When B2NSb [P3m1, trigonal] ((0001) in-plane biaxial strain of +1%) is calculated with PBE, the average volume per atom is 12.4 Å^3/atom.
We ran PBE on BaSnO2S [P4/mmm, tetragonal] (P = 3 GPa) and found that its average volume per atom is 18.5 Å^3/atom.
We ran SCAN on CaCN2 [R-3m] (-2.4% uniaxial strain along [11-20]) and found that its average volume per atom is 14.2 Å^3/atom. When unstrained CaCN2 (R-3m) is measured, the volume is 14.54 Å³/atom (diffraction).
When GaNbO4 [C2/m, monoclinic] is calculated with PBEsol, the average volume per atom is 12.4 Å^3/atom. Experimentally, GaNbO4 (C2) has a volume of 12.59 Å³/atom (diffraction).
When ZnCu3O4 [P4mm, tetragonal] is calculated with LDA, the average volume per atom is 11.1 Å^3/atom.
We ran PBE on RuCo3Si4 [R3, rhombohedral] ((0001) in-plane biaxial strain of -0.75%) and found that its average volume per atom is 11.5 Å^3/atom.
We ran PBEsol on Sr2TiTaO6 [P4/mmm, tetragonal] ((001) in-plane biaxial strain of -0.75%) and found that its average volume per atom is 12.4 Å^3/atom.
When LaNiGa2 [Cmmm, orthorhombic] is calculated with PBEsol, the average volume per atom is 19.2 Å^3/atom.
We ran MACE-MPA-0 (machine-learned potential) on Al4P2AsSb [Cm] and found that its average volume per atom is 23.2 Å^3/atom.
When WPb2 [P6222, hexagonal] (P = 0.5 GPa) is calculated with PBE, the average volume per atom is 22.7 Å^3/atom.
When Li6Hf2S7 [C2/c] is calculated with PBE, the average volume per atom is 18.6 Å^3/atom.
We ran PET-MAD-S 1.6 (machine-learned potential) on Zn5STe4 [R3m, rhombohedral] and found that its average volume per atom is 26.7 Å^3/atom.
We ran PET-OMat-S (machine-learned potential) on Ni3Ag [Fm-3m, cubic] and found that its average volume per atom is 12.5 Å^3/atom.
When Cu2ZnSnS4 [I-4, tetragonal] is calculated with PBE, the average volume per atom is 20.5 Å^3/atom. Experiment gives it a volume of 20.02 Å³/atom (293 K, diffraction).
When Ge3As4 [P-43m, cubic] is calculated with LDA, the average volume per atom is 22.1 Å^3/atom.
We ran PBE on NaLiTi4O8 [F-43m, cubic] and found that its average volume per atom is 11.3 Å^3/atom.